Simulation summary

When CaCu3Ti4O12 (Im-3) is measured, the bulk modulus is 212 GPa (powder, energy-dispersive X-ray diffraction to 46 GPa at room temperature). r²SCAN predicts that CaCu3Ti4O12 (Im-3) has a bulk modulus of 228 GPa.
r2SCAN+rVV10 gives a (010) slab of calcium tin selenide Ca2SnSe4 (Cmmm) a surface energy of 0.43 J/m².
r2SCAN+rVV10 gives a (010) slab of TlSeS (C2) (remark: may be polar) a surface energy of 0.33 J/m².
r²SCAN predicts that CuPdS2 (P42/mmc) has a shear modulus of 17 GPa and a Young's modulus of 48 GPa.
r²SCAN gives a (11-22) slab of hafnium silicide Hf5Si3 (P63/mcm) a work function of 3.83 eV.
r2SCAN+D4 gives R-13 (Cmc21) a volume of 15.9 Å³ per atom.
PBEsol+DMFT at 600 K with a fixed double counting gives HfMn (Fd-3m) a magnetic ions' share of the states at the poorer edge of the gap by DMFT, taken as 0 if there is no gap or a wide band sets it of 0.00 % and a mean lasting moment of the Mn atoms by DMFT of 1.41 μB.
r²SCAN gives Ti6Ga2P (P-62m) an energy of formation of -0.71 eV per atom.
HSE gives the lithium vanadium molybdenum oxide LiVMoO6 (Cm) a calculated least direct gap of 4.21 eV and a calculated band gap with spin-orbit coupling of 4.15 eV.
r2SCAN+rVV10 predicts that In2Te2Se (R-3m) has a net moment of 0.00 μB per atom.
derived from r2SCAN and from AFQMC on cohesion (with the RPA's size correction) predicts that the strontium tungsten nitride SrWN3 (P1) has a cohesive energy by AFQMC per volume of 0.3978 eV/Å³.
DD-r2SCANH with spin-orbit coupling gives Mg6GeO8 (Fm-3m) a calculated band gap of 8.19 eV.
r²SCAN predicts that the lanthanum manganese ruthenium sulfide La3MnRuS7 (P21) has a volume of 22.6 Å³ per atom.
HSEsol gives Ba2ZnSb2 (Ibam) an energy given off on taking up O2 of 6.78 eV per molecule.
r²SCAN gives Pt5Cu4 (I4/mmm) an energy of formation of -0.12 eV per atom.
r²SCAN predicts that intermetallic NdCu2Al (P63/mmc) has an energy of formation of -0.34 eV per atom.